When Cr₂O₃ in R3̄c is calculated with revPBE+D3, the unit-cell parameter a is 4.917 Å and the c-axis length is 13.740 Å. Experimentally, it has a = 4.954, c = 13.584 Å (hexagonal).

We ran DFT-PBE on EuMg₂Sb₂ in P3̄m1 and found that its E_form is -0.75 eV atom⁻¹.

We ran LAK on NaLiHSiB₃O₈ in P2₁/c and found that its mean atomic volume is 9.8 A^3/atom. Experimentally, it has a volume of 9.90 Å³/atom (298 K, diffraction).

We ran vdW-DF-cx on Ba₂In₂Se₅ in Pbca and found that its E_form is -1.28 eV atom⁻¹.

When Er2CdS4 in Fd-3m is calculated with vdW-DF-cx, the unit-cell parameter a is 11.084 Å. Experiment gives Er2CdS4 (Fd-3m) a = 11.135 Å (spinel).

When LBO (LiB3O5) in Pna21 is calculated with PBE0, the theoretical bandgap energy is 9.08 eV. As measured, it has a band gap of 7.78 eV (298 K, direct).

We ran vdW-DF3-opt2 on Ca₄LaO(BO₃)₃ in Cm and found that its E_form is -3.18 eV atom⁻¹.

When B2 ScPd is calculated with DFT-HSE06, the mean atomic volume is 18.0 A^3/atom. As measured, ScPd (Pm-3m) has a volume of 17.69 Å³/atom (diffraction).

We ran DFT-HSE06 on BiCu₃S₃ in P2₁2₁2₁ and found that its theoretical bandgap energy is 1.76 eV. Experiment gives BiCu3S3 (P212121) an optical gap of 1.45 eV (approximate value).

We ran AFQMC on bertrandite (Be₄Si₂O₇(OH)₂) (r²SCAN-relaxed geometry) (remark: in a supercell of 34 atoms, carried to the infinite crystal by the RPA) and found that its mean atomic volume is 8.9 A^3/atom. In the lab, Be4Si2O7(OH)2 (Cmc21) shows a volume of 8.94 Å³/atom (diffraction).

When TlHgCl₃ in Pnma is calculated with r²SCANh, the theoretical Eg^dir is 3.79 eV. In experiments on it, the band gap is 2.74 eV (single crystal, 292 K, optical absorption edge).

We ran rev-vdW-DF2 on rock-salt AgCl in Fm3̄m and found that its shear modulus of a randomly oriented polycrystal is 7.99 GPa, its tensile modulus (isotropic) is 22.8 GPa, its ν (polycrystalline) is 0.424, its elastic stiffness coefficient c11 is 70.4 GPa, its elastic stiffness coefficient c12 is 39.7 GPa and its elastic stiffness coefficient c13 is 39.7 GPa. As measured, it has a shear modulus of 7.1 GPa, a Young's modulus of 20 GPa, a Poisson's ratio of 0.415 (rock salt, 293 K, Hill average of single-crystal constants, ultrasonic pulse), a C11 of 75.85 GPa (single crystal, 20 K, ultrasonic) and a C12 of 36.4 GPa (rock-salt, single crystal, 300 K).

When CTGS (Ca₃Ga₃TaSi₂O₁₄) is calculated with optB86b-vdW, the theoretical Eg^dir is 4.11 eV.

When beta-GeS₂ in P2₁/c is calculated with HSEsol, the E_form is -0.40 eV atom⁻¹. Experimentally, it has a formation enthalpy of -125 kJ/mol (at 298 K, by fluorine bomb calorimetry).

When trigonal Li₂ZrF₆ is calculated with DFT-r2SCAN, the unit-cell parameter a is 4.951 Å and the c-axis length is 4.642 Å. When it is measured, a = 4.98, c = 4.66 Å.

When SiS2-type BeBr₂ is calculated with LAK, the mean atomic volume is 26.9 A^3/atom. When it is measured, the volume is 26.77 Å³/atom (diffraction).